Simulation summary

La$_2$TiCoO$_6$ in No. 225, under 8 GPa / r2SCAN (remark: doubtful: the run may have ended in a false, metastable or unconverged electronic or spin state) / average volume per atom: 11.5 Å³/atom
MgIrSb$_2$ in No. 160 / PBE / average volume per atom: 29.6 Å³/atom
Ge$_2$SiC in No. 187, under 0.5 GPa / rev-vdW-DF2 / average volume per atom: 21.0 Å³/atom
YNbCS in R3m, at 3 GPa / PET-MAD-S 1.6 (machine-learned potential) / average volume per atom: 15.5 Å³/atom
calcite-type strontium carbonate, ε_[1$\bar{1}$00] = +3%, uniaxial / PBEsol / average volume per atom: 14.3 Å³/atom; vs measured: unstrained SrCO3 (Pnma): volume = 12.84 Å³/atom (diffraction)
Nb3Cr2N5 in C2/m / PBE / average volume per atom: 10.1 Å³/atom
ordered AlAs$_{0.5}$Sb$_{0.5}$ in No. 160, ε_[11$\bar{2}$0] = +3%, uniaxial / PBE / average volume per atom: 27.2 Å³/atom
GeS2 in P6222 / PBEsol / average volume per atom: 28.8 Å³/atom; vs measured: GeS2 (I-42d): volume = 22.88 Å³/atom (diffraction)
GaAlNAs in No. 25, ε_[100] = -0.75%, uniaxial / PBE / average volume per atom: 16.6 Å³/atom
B$_2$NAs in No. 38 / PBE+D3(BJ) / average volume per atom: 12.7 Å³/atom
tetragonal strontium titanate in No. 140 / PET-OMat-S (machine-learned potential) / average volume per atom: 12.2 Å³/atom; vs measured: volume = 11.84 Å³/atom (diffraction)
Gd$_3$Au$_3$Ga$_8$ in No. 71 / PBE+U / average volume per atom: 19.5 Å³/atom
Fe$_3$NiB$_4$ in No. 31, +1.5% (100) biaxial strain / SevenNet-0 (machine-learned potential) / average volume per atom: 8.0 Å³/atom
Si$_2$C$_3$ in No. 119, ε_[001] = +1.2%, uniaxial / PBEsol / average volume per atom: 9.4 Å³/atom
ZrTi$_3$MoN$_5$ in No. 160 / PET-OMat-S (machine-learned potential) / average volume per atom: 10.2 Å³/atom
Cr$_3$TaCN$_3$ in No. 156, ε_[0001] = -1.6%, uniaxial / PET-MAD-S 1.6 (machine-learned potential) / average volume per atom: 8.8 Å³/atom
Ba$_2$ScNbO$_6$ in No. 123 / PBEsol / average volume per atom: 13.8 Å³/atom
ordered Ga$_{1.5}$Al$_{0.5}$O$_3$ in No. 8, +2% (001) biaxial strain / PBE / average volume per atom: 10.9 Å³/atom
BaHfTi$_2$O$_7$ in No. 74, under 12 GPa / MACE-MPA-0 (machine-learned potential) / average volume per atom: 11.9 Å³/atom
CdZnSn$_2$O$_6$ in No. 146, ε_[11$\bar{2}$0] = -0.5%, uniaxial / LDA / average volume per atom: 11.9 Å³/atom
BiGaSe2Te in P3m1, at 1 GPa / rev-vdW-DF2 / average volume per atom: 26.4 Å³/atom
SrV$_2$P$_4$O$_{14}$ in No. 2 / PET-OMat-S+D3(BJ) (machine-learned potential) / average volume per atom: 12.5 Å³/atom
Ge7S2Se5 in R-3m / MACE-MPA-0 (machine-learned potential) / average volume per atom: 22.0 Å³/atom
Ga$_2$AlN$_2$As in No. 156, ε_[11$\bar{2}$0] = +2.4%, uniaxial / PBEsol / average volume per atom: 14.3 Å³/atom
D019 Fe3Sn in P63/mmc, +0.5% biaxial strain in the (0001) plane / PBE / average volume per atom: 14.0 Å³/atom; vs measured: unstrained Fe3Sn (P63/mmc): volume = 13.98 Å³/atom (diffraction)
Pt2S2SeTe in Cm, -2% uniaxial strain along [100] / PET-OMat-S (machine-learned potential) (remark: doubtful: it relaxed to a cell whose proportions differ from the given one's by over 8%) / average volume per atom: 21.5 Å³/atom
body-centered cubic niobium / MACE-MPA-0 (machine-learned potential) / average volume per atom: 18.2 Å³/atom; vs measured: volume = 18.56 Å³/atom (diffraction)
SnSi4 in C2/m / GFN1-xTB (tight binding) / average volume per atom: 23.6 Å³/atom
Na4ReN2S in P4/mmm / PBEsol / average volume per atom: 16.6 Å³/atom
ordered Hg$_{0.5}$Zn$_{0.5}$S in No. 187 / MACE-MPA-0 (machine-learned potential) / average volume per atom: 23.5 Å³/atom
W$_2$Mo$_2$S$_3$Se$_5$ in No. 156, -1.5% (0001) biaxial strain / GFN1-xTB (tight binding) / average volume per atom: 18.0 Å³/atom
SrNiOTe in No. 63, under 6 GPa / PBEsol / average volume per atom: 18.7 Å³/atom